DFT results

Task: estimate the DFT (PBEsol) result for cubic Laves phase YRh2.
Answer: a-axis length 7.446 Å
In experiments on it, a = 7.488 Å (diffraction).

Task: estimate the RPBE result for the B27 FeB(010) surface (8.8 Å film).
Answer: workfunction 4.72 eV
Measurements on FeB (Pnma) find a work function of 3.6 eV.

Q: What does PBEsol0 give for BaSrTiSnO6 in I-4?
A: The calculated E_gap is 5.46 eV.

Task: estimate the DFT (PBE) result for tetragonal SrBaRhO4 in I4mm (remark: doubtful).
Answer: volume 14.9 Å^3/atom

Q: What does DFT (PBE) give for the (11-20) surface of Ga2Al3P3As2 in R3m (7.9 Å film)?
A: The specific surface energy is 0.73 J/m².

Task: estimate the HSE06 hybrid DFT result for the trigonal Al2NP(11-20) surface in P3m1 (3.5 Å film).
Answer: calculated E_gap 3.57 eV

Task: estimate the DFT (PBE) result for the point defect La_Ba in tetragonal Ba2NbTiO6 in P4/mmm (12.5% La).
Answer: mean density of states in a window of roughly ±0.4 eV centred on EF 0.249 states/eV per atom

Task: estimate the DFT (PBE) result for the β-Sn3N4(0001) surface (5.2 Å film).
Answer: specific surface energy 1.54 J/m²

Task: estimate the DFT (PBEsol) result for the point defect Ge_Bi in orthorhombic BiNbO4 in Pnna (1 in 8).
Answer: a-axis length 5.665 Å, lattice parameter b 11.69 Å, lattice parameter c 4.985 Å, average distance from the dopant site to its 4 nearest neighbors 1.928 Å and volumetric strain based on volume per atom -0.373 %

Task: estimate the DFT (PBEsol) result for LaTiGe2 in Cmcm.
Answer: calculated E_gap 0.00 eV

Task: estimate the r2SCAN+SOC result for LaPd2As2 in I4/mmm.
Answer: mean density of states in a window of roughly ±0.4 eV centred on EF 0.312 states/eV per atom

Task: estimate the r2SCAN+D3(BJ) result for a 2D slab of monoclinic BiSbTe3 in C2/m (2 layers).
Answer: electron affinity (EA) 4.25 eV

Task: estimate the r2SCAN meta-GGA result for the orthorhombic Co2NiSi6(100) surface in Immm (7.6 Å film).
Answer: workfunction 5.10 eV

Q: What does PET-OMat-S+D3(BJ) (machine-learned potential) give for cubic SnSi3C4 in P-43m?
A: The Hill shear modulus is 151.3 GPa, the E_Hill is 358.0 GPa, the frequency of the highest optical mode at Γ in the computed cell is 800.5 cm⁻¹, the E_mix (ref. SiC and SnC, both F-43m) is 96.00 meV/atom, the Voigt-Reuss-Hill Poisson ratio ν_VRH is 0.183 and the hardness (Vickers, empirical estimate) is 22.85 GPa.

Task: estimate the HSE06+D3(BJ)-ATM result for triclinic Hf2TiVO8 in P-1.
Answer: total magnetic moment per atom 0.08 μB per atom

Task: estimate the r2SCAN meta-GGA result for a sheet of PbCdTe2 in R3m (3 layers) (remark: doubtful).
Answer: electron affinity (EA) 4.20 eV